Computed values

[revPBE+SOC] InBSb2 (P3m1), +1.6% biaxial strain in the (11-20) plane: density of states N(E) averaged over approximately E_F ± 0.2 eV = 0.280 states/eV per atom, ⟨v_F⟩ = 4.714 10⁵ m/s
[DFT-PBE] Ba3HfTi2O9 (Amm2), -1% uniaxial strain along [001]: unit-cell parameter a = 4.100 Å, unit-cell edge length b = 17.34 Å, c-axis length = 5.739 Å, mass per unit volume = 6.756 g cm⁻³, mean nearest-neighbour (NN) spacing = 2.146 Å, shortest Hf nearest-neighbour distance = 2.052 Å
[DFT-PBEsol] tetragonal Sr2ZrTiO6 (I4/m), -0.5% uniaxial strain along [001]: static dielectric constant κ = 83.5
[DFT (LDA)] cubic strontium titanate: lowest ω_opt(Γ) (< 0 if imaginary) = 51.97 cm⁻¹, average ε_∞ = 6.391; vs expt.: electronic permittivity = 5.1 (cubic perovskite, single crystal, ellipsometry)
[DFT-PBEsol] RhCo11 (Pmm2), at 15 GPa: unit-cell parameter a = 2.448 Å, unit-cell edge length b = 11.75 Å, c-axis length = 4.215 Å, mass per unit volume = 10.29 g cm⁻³, mean nearest-neighbour (NN) spacing = 2.386 Å, shortest Co nearest-neighbour distance = 2.366 Å
[MACE-MPA-0+D3(BJ) (machine-learned potential)] orthorhombic GeHfO4 (Cmmm): formation energy per atom = -2.75 eV/atom
[DFT-r2SCAN] orthorhombic TaNbAs2 (Imm2), -0.5% biaxial strain in the (001) plane (remark: without LO-TO splitting): highest optical phonon frequency at Γ = 268 cm⁻¹
[PBE+U] orthorhombic MnFeBO4 (Pnma): atomic volume = 10.5 A^3/atom
[DFT-PBEsol] orthorhombic HfZrSi2O8 (Immm): atomic volume = 10.2 A^3/atom
[GW (G₀W₀@PBE)] trigonal PbSi5C6 (P31m): calculated band gap = 2.73 eV
[GW (G₀W₀@PBE)] tetragonal TiO2 (titanium dioxide) (P42/nmc), on the lattice of HfO2: calculated band gap = 2.90 eV; vs expt.: unstrained TiO2 (anatase, I41/amd): band gap = 3.18 eV
[DFT-PBE] Co2Pd (Immm), +3% biaxial strain in the (001) plane, other dimensions held: density of states N(E) averaged over approximately E_F ± 0.2 eV = 1.217 states/eV per atom, ⟨v_F⟩ = 2.751 10⁵ m/s, degree of spin polarisation around E_F = -76.66 %, highest spin moment of any atom = 1.822 Bohr magnetons
[PBEsol+D3(BJ)] hexagonal MgZnSe2 (P63mc): bulk elastic modulus = 57 GPa
[DFT-PBEsol] monoclinic Au2Ag3Pd3In2 (Pm), Pm order with 42% unlike pairs: formation energy per atom = -0.12 eV/atom
[DFT-PBE] NaScHf2O6 (Amm2): m_e* = 0.62 m_0
[PET-MAD-S 1.6 (machine-learned potential)] trigonal TiMoN2 (P3m1), -4.5% biaxial strain in the (10-10) plane: total energy per atom referenced to zero strain = 75.70 meV atom⁻¹, average in-plane stress (tensile positive) = -28.17 GPa